First-principles data

- Ni-Zn compound Ni3Zn (I4/mmm): DFT-r2SCAN mean atomic volume 11.0 Å³ per atom
- V3Cr3Ge2 (vanadium chromium germanide) (R32): PET-OMat-S (machine-learned potential) mean atomic volume 12.7 Å³ per atom
- LiClF (I4/mmm): DFT-PBEsol mean atomic volume 14.5 Å³ per atom
- PNO2F6 (C2/m), at 0.5 GPa: HSE06+D3 mean atomic volume 11.8 Å³ per atom
- Mn-Al compound Mn2Al (I4/mmm), -1% biaxial strain in the (110) plane: optPBE-vdW mean atomic volume 11.5 Å³ per atom
- U-Rh-Sn compound URhSn5 (P4/mmm): PET-OMat-S (machine-learned potential) mean atomic volume 23.8 Å³ per atom
- ZrAg3KSe2S2 (Cmm2): DFT-r2SCAN mean atomic volume 27.9 Å³ per atom
- C4H4N6S2 (C2/c), at 4 GPa: HSE06+D3(BJ) mean atomic volume 9.7 Å³ per atom [expt.: C4H4N6S2 (C2/c) at ambient pressure: volume = 11.82 Å³/atom (293 K, diffraction)]
- GaAlSSe2 (Cc): DFT-r2SCAN mean atomic volume 24.3 Å³ per atom
- C2I4O2Pt2 (C2/c): r2SCAN+rVV10 mean atomic volume 28.2 Å³ per atom
- ordered Cd0.6Zn0.4Se (Imm2): DFT-r2SCAN mean atomic volume 26.1 Å³ per atom
- Al6Ba4O12Se (I-43m): DFT-PBEsol mean atomic volume 18.8 Å³ per atom
- Zr6GeSb (Pm-3): DFT-PBEsol mean atomic volume 20.6 Å³ per atom
- V-Ta-Fe compound VTaFe4 (F-43m): DFT-PBEsol (remark: doubtful) mean atomic volume 11.9 Å³ per atom
- Pd-Al compound PdAl2 (Fm-3m), at 16 GPa: PET-MAD-S 1.6 (machine-learned potential) mean atomic volume 15.5 Å³ per atom
- MgHgZn2TeSe3 (Cm), -3% biaxial strain in the (001) plane: DFT-PBEsol mean atomic volume 25.5 Å³ per atom
- Rb2PbHfSe4 (P-1), P2/m order: DFT-PBEsol mean atomic volume 29.5 Å³ per atom
- MnCoB2 (manganese cobalt boride) (Pmc2_1), at 8 GPa: DFT (LDA) (remark: doubtful) mean atomic volume 7.3 Å³ per atom
- C4H12I6O4Ta2 (P-1): rVV10 mean atomic volume 17.1 Å³ per atom
- Mn-Pt-Zn compound MnPt5Zn4 (P4/mmm): MACE-MPA-0 (machine-learned potential) mean atomic volume 14.6 Å³ per atom
- ScZr3Co8 (R3m): DFT-PBEsol mean atomic volume 13.0 Å³ per atom
- Fe-Pd compound Fe3Pd (Immm): DFT-PBEsol mean atomic volume 12.3 Å³ per atom [expt.: Fe3Pd (Pm-3m): volume = 13.91 Å³/atom (diffraction)]
- bcc Nb: DFT-PBEsol mean atomic volume 17.5 Å³ per atom [expt.: volume = 18.07 Å³/atom (diffraction)]
- Pd8HgGe2 (C2/m): DFT-PBEsol mean atomic volume 15.2 Å³ per atom
- In2GaN3 (indium gallium nitride) (P-4m2): DFT-HSE06 mean atomic volume 14.0 Å³ per atom
- Ag4Pb (R-3m): DFT-PBEsol mean atomic volume 19.3 Å³ per atom
- TiNi6As (P4/mmm): DFT-r2SCAN mean atomic volume 11.3 Å³ per atom
- Co-Au-Ag-In compound CoAuAgIn (I-4m2), at 6 GPa: DFT-PBEsol mean atomic volume 15.4 Å³ per atom
- GeF4 (I-43m): rev-vdW-DF2 (remark: doubtful: two programs disagree under rev-vdW-DF2) mean atomic volume 15.8 Å³ per atom [expt.: volume = 16.50 Å³/atom (diffraction)]
- CeY3Rh4P4 (cerium yttrium rhodium phosphide) (C2): PET-OMat-S (machine-learned potential) mean atomic volume 18.9 Å³ per atom
- Ta4V2Ge5 (Ibam): DFT-r2SCAN mean atomic volume 15.4 Å³ per atom
- HfNbPtS6 (hafnium niobium platinum sulfide) (P3m1): r2SCAN+D3(BJ) mean atomic volume 20.1 Å³ per atom